Calculated properties

Compound, Symmetry, Theory, Hill-averaged shear modulus G_H [GPa], VRH Young's modulus [GPa], Elastic stiffness coefficient c11 [GPa], Elastic stiffness coefficient c12 [GPa], Elastic stiffness coefficient c44 [GPa], ν (Hill average), measured
zinc-blende cadmium telluride, "F4̄3m, cubic", PET-MAD-S 1.6 (machine-learned potential), 8.48, 23.62, 42.23, 33.87, 13.56, 0.393, "shear modulus 14.2 GPa, Young's modulus 36.52 GPa (cubic), C11 53.3 GPa (zinc blende), C12 37.4 GPa (single crystal, 300 K), C44 19.9 GPa (cubic, single crystal), Poisson's ratio 0.4"